Calculated properties

| Formula | Symmetry | Case | Method | Remark | Result | measured |
|---|---|---|---|---|---|---|
| ZnZr3 | P4/mmm, tetragonal | - | r2SCAN | - | formation energy from the elements -0.13 eV atom⁻¹ | - |
| SrCuSi | P-6m2 | - | PBEsol | - | density 4.53 g/cm^3; density of states at the Fermi level 0.55 per eV per atom | - |
| rock-salt cobaltous oxide | Fm-3m, cubic | - | r²SCAN+U | - | spontaneous magnetization 0.00 T; FM stabilisation energy against the most favourable competing order -69 meV per magnetic atom | - |
| IrCaSi3 | I4mm, tetragonal | - | r²SCAN+rVV10 | - | calculated bandgap 0.00 eV | band gap = 0 eV (a metal, no gap) |
| InTl3Ca2 | P-3m1, trigonal | - | r²SCAN, from the optical spectrum | - | plasma frequency ωp of the free electrons 6.25 eV | - |
| LiRbS | P4/nmm, tetragonal | - | r2SCAN | - | mean atomic volume 23.6 Å³ per atom | volume = 23.67 Å³/atom (diffraction) |
| WNb5 | P4/mmm, tetragonal | - | isotropic Eliashberg theory in PBEsol | - | superconducting Tc within the isotropic approximation to Eliashberg theory 8.1 K | - |
| UTc2Sn | Fm-3m | - | r2SCAN | - | max. atomic moment 1.44 μB; spontaneous magnetization 0.00 T; abs(P(EF)) 0.0 %; FM stabilisation energy against the most favourable competing order -35.8 meV per magnetic atom | - |
| BiLuBa2O6 | Fm-3m, cubic | - | r2SCAN | - | electron effective mass 0.35 m0 | - |
| TiMgLi2O3 | R3m, rhombohedral | - | r2SCAN | - | mean atomic volume 8.9 Å³ per atom | - |
| SbI2 | P4/nbm, tetragonal | - | r²SCAN+D4 | - | formation energy from the elements -0.19 eV atom⁻¹ | - |
| Al2CuTi | P4/mmm, tetragonal | - | r2SCAN | - | density 4.75 g/cm^3; ΔE vs. competing phases -8 meV/atom; E_coh 4.35 eV atom⁻¹; density of states at the Fermi level 0.43 per eV per atom | - |
| Ga5Zn6Y3 | Immm, orthorhombic | - | a learned potential, quasi-harmonic to first order, on a structure that the potential relaxed and DFT didn't | - | MLIP-predicted c-axis CTE at room temperature 16.4 ×10⁻⁶ K⁻¹ | - |
| SrAlSn | P63mc | - | PBEsol with the coupling to phonons | - | γ 4.22 mJ/(mol K²) | - |
| OsZr2H6 | Fm-3m, cubic | element: H | a learned potential, harmonic, on a structure that the potential relaxed and DFT didn't | - | lowest Γ-point optical phonon frequency from a machine-learned potential (negative if imaginary) 119 cm⁻¹; MLIP highest zone-center phonon frequency without the non-analytical correction 1775 cm⁻¹; minimum phonon frequency over cell-doubling q-points with a machine-learned interatomic potential (negative values denote imaginary frequencies) -122 cm⁻¹; imaginary soft-mode frequency from an ML potential (most negative value, 0 if none) -122 cm⁻¹; highest phonon frequency from a machine-learned interatomic potential 1775 cm⁻¹ | - |
| La3Sb | Pm-3n, cubic | - | r2SCAN | - | formation energy from the elements -0.59 eV atom⁻¹ | - |
| rubidium zirconium phosphate (RbZr2(PO4)3) | R-3c, rhombohedral | - | a learned potential, Reuss's bound at 300 K, on a structure that the potential relaxed and DFT didn't | - | MLIP-predicted bulk modulus (Reuss average) at room temperature 129.6 GPa | - |
| ScPt2Te4I | P3m1, trigonal | - | r²SCAN+rVV10, for the best-conducting or the mean polarisation | above a zero of ε1 at 0.42 eV that is too damped to count | ħω_p of the lowest plasmon (most conductive polarisation or polarisation average) 17.61 eV | - |
| BaKTeBr | P3m1, trigonal | - | vdW-DF-cx | - | magnetization M 0.00 μ_B/atom | - |
| In4Zn2Sr3P6 | R-3m, rhombohedral | - | r2SCAN | - | electron density-of-states effective mass 0.34 m0; smallest principal value of the conduction-band effective mass tensor 0.153 m0; electron effective mass in the heaviest direction 5.203 m0; energy separation to the next conduction band at the CBM 0.41 eV; DOS effective mass md* for holes 0.357 m0; mh* along the lightest direction 0.113 m0 | - |
| diboron trioxide-II | - | - | r2SCAN | - | electron density-of-states effective mass 0.63 m0; smallest principal value of the conduction-band effective mass tensor 0.48 m0; electron effective mass in the heaviest direction 0.92 m0; energy separation to the next conduction band at the CBM 0.78 eV; DOS effective mass md* for holes 7.60 m0; mh* along the lightest direction 2.36 m0 | - |
| Sn2SeS | Pmn21, orthorhombic | - | HSE06+D3 | - | formation energy from the elements -0.52 eV atom⁻¹ | - |
| TaTlCl6 | C2/c, monoclinic | - | r²SCAN+rVV10 | - | density 4.81 g/cm^3; ΔE vs. competing phases -53 meV/atom; E_coh 3.92 eV atom⁻¹ | - |
| RuRe2V2Si | Cmmm, orthorhombic | - | r2SCAN | - | formation energy from the elements -0.49 eV atom⁻¹ | - |